First-principles data

Crystal, Symmetry, System, Functional, Remark, Computed band gap [eV], lab value
MoV2, P63/mmc, -, PBEsol, -, 0.00, -
NbRh2Zn, I4/mmm, +5.4% shear strain between [001] and [110], LDA, -, 0.00, -
RuB, P-6m2, at 4.5 GPa, HSE06, -, 0.00, -
Ag2Se3, Immm, on the lattice of Ag2Te3, r2SCAN+SOC, -, 0.00, -
Ga2Cr2Lu, I4/mmm, -, r2SCAN, -, 0.00, -
In2Cu2Te3S, C2, "uniaxially strained by +2.4% along [001], zero transverse strain", GW (G0W0 from HSE06), -, 0.90, -
Ti4ZrS10, P-3m1, on the lattice of Ti4ZrSe10, HSE06+D3(BJ), -, 1.23, -
Nb4TiN5, C2/m, -, r2SCAN, -, 0.00, -
Co3Ni, P-6m2, -, mBEEF, -, 0.00, -
InNi2Ti, P4/mmm, -, r2SCAN, -, 0.00, -
Ga2TeSe, Ima2, biaxially strained by -1.5% in the (001) plane, HSE06, -, 0.50, "GaTe0.5Se0.5 (alloy, monoclinic, C2/m): band gap 1.8 eV (nanostructure, photoluminescence)"
Tl3ZnAsSe4, P1, -, r2SCAN, -, 0.34, -
Bi2InS4, Pbam, -, HSE06, -, 0.00, -
PdMnS2, R-3m, -, PBEsol+SOC, -, 0.00, -
PdNiK4S4, C2/m, "(001)-plane biaxial strain: -3.6%, cell clamped out of plane", BLYP, -, 0.82, -
CaSnO3, R-3, +1.5% shear strain between [1-100] and [11-20], HSE06, -, 4.72, "unstrained CaSnO3 (R-3): band gap 4.4 eV (powder, optical absorption)"
Ta5Cr4Mo, P4/mmm, -, HSE06, -, 0.00, -
Zr5Ru4In, P4/mmm, "+2.4% uniaxial strain along [100], other dimensions held", HSE06, -, 0.00, -
BaBiSeS, R3m, on the lattice of CaBiSeS, WC, -, 0.00, -
HfTiRuNi, P4mm, -, HSE06, -, 0.00, -
Al4Co3, I4/mmm, biaxially strained by +1.5% in the (001) plane, HSE06, -, 0.00, -
β-V2O5, P21/m, "(001)-plane biaxial strain: +2%, cell clamped out of plane", vdW-DF-C09, -, 1.34, "unstrained V2O5 (orthorhombic Pmmn): optical gap 2.11 eV (powder, 300 K, UV-vis diffuse reflectance)"
BiCuO2, P21/m, biaxially strained by -0.75% in the (001) plane, PBE0, "doubtful: the step to a band edge, which was taken from another method's bands, may not hold here", 2.45, -
Ga2InTeSe2, P3m1, "(0001)-plane biaxial strain: +2%, cell clamped out of plane", HSE06+D3, -, 0.69, -
AuPtCa2, Amm2, uniaxial [100] strain of -1.2%, r2SCAN, -, 0.00, -
SnCuLa3Se7, P63, biaxially strained by +1% in the (0001) plane, r2SCAN, -, 1.67, -
NbAlSr2O6, P4/mmm, -, PBEsol, -, 0.54, -
LiSe2, Pa-3, -, WC, -, 0.00, -
orthorhombic tridymite (SiO2), C2221, biaxially strained by +2.4% in the (010) plane, GLLB-SC, -, 10.11, "unstrained SiO2 (amorphous, fused silica): band gap 9.0 eV (298 K)"
Cd7HgS7Se, R3m, -1% uniaxial strain along [0001], HSE06, -, 1.15, -
HfGeO4, P-4m2, -, GW (G0W0 from PBE), -, 2.48, -
rock-salt CdTe, -, uniaxial [001] strain of +0.8%, SCAN, -, 0.00, "unstrained CdTe (zincblende, F-43m): band gap 1.43 eV (298 K)"